Computed values

According to r²SCAN+rVV10, Hf2Si3C5 (R3m) has a theoretical band-gap energy of 0.0 eV.
At the DFT (LDA) level, VMoO5 (P4/n) ((001) in-plane biaxial strain of +2.4%) shows a theoretical band-gap energy of 0.0 eV. As measured, unstrained VMoO5 (P4/n) has a band gap of 1.6 eV (photoacoustic spectroscopy).
At the HSE06@PBE level, Cd3S2Se (P3m1) (-1% uniaxial strain along [0001]) shows a theoretical band-gap energy of 1.5 eV.
According to hybrid DFT (HSE06), TiRu3O8 (P2/m) has a theoretical band-gap energy of 0.0 eV.
At the DFT (r2SCAN) level, NaLaHf2O6 (I-42m) shows a theoretical band-gap energy of 4.6 eV.
At the HSE06@PBE level, SnMgS2 (I4mm) shows a theoretical band-gap energy of 1.7 eV.
At the DFT-PBEsol level, CrTaNb4N6 (P3m1) (on the lattice of TiTaNb4N6) shows a theoretical band-gap energy of 0.0 eV.
At the DFT-PBE level, Ag2BrI (C2/m) shows a theoretical band-gap energy of 0.8 eV.
At the LAK level, zinc-blende ZnS (F-43m) shows a theoretical band-gap energy of 3.0 eV. Measurements on it find a band gap of 3.68 eV (cubic, 298 K).
According to LAK, YAgOTe (P3m1) has a theoretical band-gap energy of 0.0 eV.
At the hybrid DFT (HSE06) level, GaBN2 (P3m1) shows a theoretical band-gap energy of 4.7 eV.
At the DFT (LDA) level, InPS4 (I-4) shows a theoretical band-gap energy of 2.1 eV. In the lab, InPS4 (I-4) shows a band gap of 3.44 eV.
According to PBEsol+D3, Ge3SiO8 (C2/m) ([100] axis strained uniaxially by -2.4%) has a theoretical band-gap energy of 2.0 eV.
According to DFT-PBEsol, TiMoAl6 (P4/mmm) ((001) in-plane biaxial strain of -1.2%) has a theoretical band-gap energy of 0.0 eV.
According to DFT-PBEsol, YInGa2O6 (R3) has a theoretical band-gap energy of 2.1 eV.
At the DFT-PBE level, Y2FeAlO6 (P4/mmm) (at a pressure of 12 GPa) shows a theoretical band-gap energy of 0.0 eV.
At the LAK level, PtSb (F-43m) shows a theoretical band-gap energy of 0.0 eV. When PtSb (B8_1, P63/mmc) is measured, the band gap is 0 eV (a metal, no gap).
According to PBE+SOC, a sheet of GeS2 has a theoretical band-gap energy of 1.4 eV.
According to hybrid DFT (HSE06), YAl2N3 (P-3m1) (at the lattice parameters of YSc2N3) has a theoretical band-gap energy of 2.1 eV.
According to B3PW91, PbTe (P6_3/mmc) (-4.5% (0001) biaxial strain, out-of-plane dimension fixed) (remark: doubtful: the run may have ended in a false, metastable or unconverged electronic or spin state) has a theoretical band-gap energy of 0.0 eV. Measurements on unstrained PbTe (phase not stated) find a band gap of 0.31 eV (298 K, direct, at L point).
According to GW (G0W0 from PBEsol), NaTlGeF6 (F-43m) has a theoretical band-gap energy of 8.7 eV.
According to WC, MgZn3O4 (Imm2) has a theoretical band-gap energy of 1.1 eV. In the lab, Mg0.25Zn0.75O (alloy, wurtzite, P63mc) shows a band gap of 3.8 eV (film, 300 K, optical absorption).
According to DFT-PBEsol, Ga2AlSbAs2 (I-4m2) (remark: doubtful: the gap is so narrow that the bands may be crossed or inverted) has a theoretical band-gap energy of 0.1 eV.
At the DFT-PBEsol level, Ta3Nb3Sn2 (Pmm2) ([100] axis strained uniaxially by -2%) shows a theoretical band-gap energy of 0.0 eV.
According to DFT-PBEsol, Mg2Zn2STe3 (Pm) has a theoretical band-gap energy of 0.5 eV.
At the GFN1-xTB (tight binding) level, SiC (Imm2) shows a theoretical band-gap energy of 1.0 eV. Measurements on SiC (6H, P63mc) find a band gap of 2.86 eV (298 K, indirect).
According to HSE06@PBE, Li5AgCl6 (C2/m) ((010) in-plane biaxial strain of +2%) has a theoretical band-gap energy of 5.3 eV.
According to GFN1-xTB (tight binding), β-Si3N4 ((10-10) in-plane biaxial strain of +2%) has a theoretical band-gap energy of 4.9 eV. In the lab, unstrained Si3N4 (amorphous) shows a band gap of 5.0 eV (298 K).
According to hybrid DFT (HSE06), Na2Ca2SbAs (Pmm2) has a theoretical band-gap energy of 0.0 eV.
At the DFT-PBE level, Cd6S3Se2Te (P3m1) (+1.5% (0001) biaxial strain, out-of-plane dimension fixed) shows a theoretical band-gap energy of 0.0 eV.
At the rev-vdW-DF2 level, ZnGeO3 (R3m) shows a theoretical band-gap energy of 0.0 eV.
According to hybrid DFT (HSE06), cubic perovskite CsPbBr3 (+2% (111) biaxial strain, out-of-plane dimension fixed) has a theoretical band-gap energy of 2.4 eV.